Simulation summary

MoW<sub>2</sub>Se<sub>9</sub> (molybdenum tungsten selenide) (Cmmm, no. 65) by PET-OMAD-S (machine-learned potential) → bulk modulus 61 GPa
NaFeAs (sodium iron arsenide) (P4/nmm, no. 129), under biaxial strain of +2.4% in the (001) plane by MACE-MPA-0 (machine-learned potential) → volume 17 Å³ per atom
ordered ZnS<sub>0.8</sub>Se<sub>0.2</sub> (I-4m2, no. 119), under biaxial strain of -1.2% in the (001) plane by DFT (r2SCAN) → hole mass (harmonic mean over directions) 0.407 m_e, energy relative to the unstrained cell 1.772 meV/atom, mean in-plane stress, positive in tension -0.518 GPa
Ba3Al2TiO8 (Cm) by PBE+U (remark: doubtful) → mean electron effective mass 4.15 electron masses
PbSnGe2 (P-4m2) by PET-OMat-S (machine-learned potential) → elastic constant C44 29.90 GPa
SnSSe (P-3m1) by DFT (r2SCAN) (remark: doubtful: it includes the strain energy of another functional's geometry) → formation energy -0.1 eV per atom
NaLiTa<sub>2</sub>O<sub>6</sub> (sodium lithium tantalum oxide) (R3, no. 146) by mBJ → hole mass (harmonic mean over directions) 3.617 m_e
Ce<sub>3</sub>ZrO<sub>8</sub> (cerium zirconium oxide) (P4/mmm, no. 123) by PBE+U (remark: without LO-TO splitting) → highest zone-center phonon frequency 600 cm⁻¹
CuCo2GaO4 (C2/m) by DFT (PBE) → density of states within about 0.2 eV of the Fermi level 0.256 states/eV per atom
InTe (indium telluride) (P-6m2, no. 187) by PET-OMat-S+D3(BJ) (machine-learned potential) → volume 35 Å³ per atom [measured: InTe (Fm-3m): volume 29.22 Å³/atom (diffraction)]
SrCaO2 (R-3m), at 2 GPa by DFT (r2SCAN) (remark: without LO-TO splitting) → highest zone-center phonon frequency 467 cm⁻¹
Pt4GeSi3 (Pmc21), -1% uniaxial strain along [010] by DFT (PBE) → volume 16 Å³ per atom
Cs<sub>2</sub>TiCl<sub>6</sub> (cesium titanium chloride) (Fm-3m, no. 225), P = 6 GPa by GW (G0W0@PBE) → theoretical smallest direct gap 4.523 eV
InNbO2Te2 (P21), +2% uniaxial strain along [001] by DFT (PBEsol) → energy relative to the unstrained cell 1.430 meV/atom, uniaxial stress, positive in tension 1.245 GPa
Ti<sub>2</sub>ZrO<sub>6</sub> (titanium zirconium oxide) (Immm, no. 71), cell parameters taken from Hf<sub>2</sub>ZrO<sub>6</sub> by DFT (PBEsol) → hole mass (harmonic mean over directions) 0.629 m_e
wurtzite ZnO (P63mc), -2.4% biaxial strain in the (0001) plane by SevenNet-l3i5+D3(BJ) (machine-learned potential) → energy relative to the unstrained cell 9.154 meV/atom, mean in-plane stress, positive in tension -5.103 GPa